When PbSiGe2 (R3m) is calculated with DFT (PBEsol), the electronic density of states near the Fermi level (within about 0.4 eV) is 0.163 states/eV per atom.
We ran DFT (PBE) on the monoclinic Mo4Ti3(110) surface (C2/m) (4.2 Å film) and found that its electronic density of states near the Fermi level (within about 0.2 eV) is 1.492 states/eV per atom.
We ran SevenNet-0 (machine-learned potential) on neutral V_F in cubic KF (Fm-3m) (32-atom cell, F-rich) and found that its formation energy E_f is 3.79 eV.
When neutral V_Ti (8-fold site) in hexagonal Ti5Ge3 (P63/mcm) (32-atom cell, Ti-rich) is calculated with DFT (PBEsol), the formation energy E_f is 2.49 eV.
When Sc3In3AlGaN8 (Cm) is calculated with DFT-LDA, the CBM effective mass is 0.44 m₀.
We ran DFT (PBE) on the tetragonal Ti3Hf(110) surface (P4/mmm) (6.4 Å film) and found that its specific surface energy is 1.57 J/m^2.
We ran MS2 on triclinic Al2Ga4AsP5 (P1) (remark: doubtful: it includes the strain energy of another functional's geometry) and found that its heat of formation is -0.50 eV/atom.
In the lab, GaAgS2 (I-42d) shows a band gap of 2.7 eV (77 K, photoluminescence excitation). When chalcopyrite GaAgS2 (I-42d) is calculated with SCAN, the calculated E_gap is 1.45 eV.
Experimentally, VInO4 (Cmcm) has a volume of 13.53 Å³/atom (diffraction). When CrVO4-type VInO4 is calculated with revPBE, the volume is 14.5 Å³/atom.
When a neutral In vacancy in In (R-3m) (27-atom cell) is calculated with DFT (PBE), the average outward displacement of the defect's nearest neighbors is -0.065 Å and the largest host-atom relaxation distance is 0.142 Å.
We ran SCAN on neutral H_i in hexagonal Ga3Mg (P63/mmc) (24-atom cell) (remark: doubtful) and found that its electronic density of states near the Fermi level (within about 0.4 eV) is 0.382 states/eV per atom.
Measurements on the (001) surface of Ta (Im-3m) find a work function of 4.15 eV (single crystal, (001) face). When the cubic Ta(001) surface (Im-3m) (9.8 Å film) is calculated with DFT (PBEsol), the electron work function is 3.91 eV.
We ran r2SCAN meta-GGA on a neutral H interstitial in SrHfO3 (Pnma) (40-atom cell) and found that its largest host-atom relaxation distance is 0.151 Å.
When NbYO4 (C2/c) is measured, the volume is 12.36 Å³/atom (diffraction). We ran DFT (PBEsol) on monoclinic NbYO4 (P21) and found that its volume is 11.8 Å³/atom.
We ran DFT (PBEsol) on the BC8 Si(110) surface (4.7 Å film, hydrogen-capped) and found that its E_vac − E_CBM is 3.01 eV.
When a (001) film of Nb (about 10 Å thick, with Ta for the outermost Nb) is calculated with DFT-LDA, the calculated E_gap is 0.00 eV.